Simulation summary

Task: estimate the WC result for perovskite KMgF3 (No. 221).
Answer: Hill-averaged Poisson ratio 0.232, vL (polycrystal) 6.503 km s⁻¹, vt (polycrystal) 3.841 km s⁻¹ and Debye temperature (elastic) 542.5 K
Experiment gives KMgF3 (Pm-3m) a Poisson's ratio of 0.234 (cubic perovskite, 298 K, Hill average of single-crystal elastic constants, ultrasonic pulse), a longitudinal speed of sound of 6.683 km/s (cubic perovskite, 298 K, Hill average of single-crystal elastic constants, ultrasonic pulse), a transverse speed of sound of 3.938 km/s (perovskite, single crystal, 298 K, Hill average of single-crystal constants, ultrasonic pulse) and a Debye temperature of 570 K (120 K, from elastic constants, VRH average of Reshchikova's).

Q: What does PBE give for CsCl-type NiGa?
A: The bulk modulus is 152 GPa.